Comparing methods with experiment: volume

Y2TeO6 (P212121): calculated: r2SCAN meta-GGA 13.19 Å³/atom; the learned potential PET-MAD, at its own relaxed structure and not DFT's 13.24 Å³/atom; HSE06 hybrid DFT 13.13 Å³/atom | expt.: 13.08 Å³/atom (293 K, diffraction)
C5H10N2O8Zn (P-1): calculated: r2SCAN+rVV10 9.21 Å³/atom | expt.: 9.56 Å³/atom (293 K, diffraction)
C3H3NOS2 (P21/c): calculated: r2SCAN+rVV10 12.8 Å³/atom | expt.: 13.11 Å³/atom (173 K, diffraction)
NdCrAsO (P4/nmm): calculated: r2SCAN meta-GGA 18.14 Å³/atom | expt.: 17.49 Å³/atom (300 K, diffraction)
C6H4Cl (P-1): calculated: a learned potential, on a structure that the potential relaxed and DFT didn't, by a learned potential, on a structure that it relaxed and DFT didn't 10.58 Å³/atom | expt.: 10.75 Å³/atom (125 K, diffraction)
K2Na4Co2O5 (P42/mnm): calculated: r2SCAN+U 15.69 Å³/atom; r2SCAN+rVV10 15.26 Å³/atom | expt.: 15.95 Å³/atom (diffraction)
NH4Sn(HPO4)F (Pnma): calculated: r2SCAN+rVV10 9.97 Å³/atom | expt.: 10.47 Å³/atom (diffraction)
KGaAs2O7 (P-1): calculated: r2SCAN meta-GGA 13.86 Å³/atom | expt.: 13.77 Å³/atom (293 K, diffraction)
Li3Sc(BO3)2 (P21/c): calculated: r2SCAN meta-GGA 9.58 Å³/atom; r2SCAN+rVV10 9.48 Å³/atom; the RPA on the volume (on PBEsol's orbitals) 9.59 Å³/atom | expt.: 9.69 Å³/atom (293 K, diffraction)
RbHo2Cu3S5 (Cmcm): calculated: r2SCAN+rVV10 19.93 Å³/atom; r2SCAN meta-GGA 20.3 Å³/atom | expt.: 20.47 Å³/atom (153 K, diffraction)
alpha-V2O5 (Pmmn): calculated: DFT-LDA 11.62 Å³/atom; HSE06 hybrid DFT 13.82 Å³/atom; PBE0 13.78 Å³/atom | expt.: 12.80 Å³/atom (292 K, diffraction); 12.65 Å³/atom (diffraction)
Zr(C2O4)(OH)2 (C2/c): calculated: r2SCAN meta-GGA 10.18 Å³/atom | expt.: 10.13 Å³/atom (293 K, diffraction)
C18H18N4O6 (P1): calculated: r2SCAN+rVV10 9.1 Å³/atom | expt.: 9.54 Å³/atom (120 K, diffraction)
2H graphite (C): calculated: DFT (PBEsol) 9.53 Å³/atom; r2SCAN meta-GGA 9.22 Å³/atom; DFT-LDA 8.565 Å³/atom | expt.: 8.82 Å³/atom (diffraction)
CH6N2 (P21/c): calculated: r2SCAN+rVV10 7.37 Å³/atom | expt.: 8.02 Å³/atom (diffraction)
Ce3Ni2B2N3 (I4/mmm): calculated: DFT (PBE) 12.99 Å³/atom; r2SCAN meta-GGA 12.95 Å³/atom; DFT (PBEsol) 12.51 Å³/atom | expt.: 13.01 Å³/atom (diffraction)